Simulation summary

| crystal | symmetry | case | functional | result |
|---|---|---|---|---|
| cubic YHO | F-43m, cubic | - | an estimate of Ce³⁺'s light (r²SCAN+U ΔSCF and a learned potential's force constants) | estimated Stokes shift of Ce³⁺ 0.27 eV; estimated width of each of Ce³⁺'s two emission bands at 300 K 282 meV |
| MgScReN4 | Imma | - | r2SCAN meta-GGA | density 6.31 g/cm³; cohesive energy 5.56 eV/atom |
| Bi2GeTeO8 | P2/c, monoclinic | - | HSE06 hybrid DFT | computed band gap 4.2 eV |
| CsBa2Ta2O6(BO3) | P-421m | - | r2SCAN meta-GGA | computed band gap 2.8 eV |
| MgBeSc2O5 | Pbam, orthorhombic | - | r2SCAN meta-GGA | shear modulus 84 GPa; Young's modulus 216 GPa |
| Au4Ge3P5 | P1, triclinic | (100) surface, slab: large | RPBE | adsorption energy of H by RPBE -0.46 eV; adsorption energy of Cl by RPBE -0.38 eV; adsorption energy of H less that of Cl by RPBE -0.08 eV |
| BaBe13 | P4/mbm, tetragonal | - | r2SCAN meta-GGA | net magnetic moment 0.0 μB/atom |
| BaSr2TiO5 | I4/mcm, tetragonal | NM calculation | r2SCAN meta-GGA | computed band gap 3.3 eV |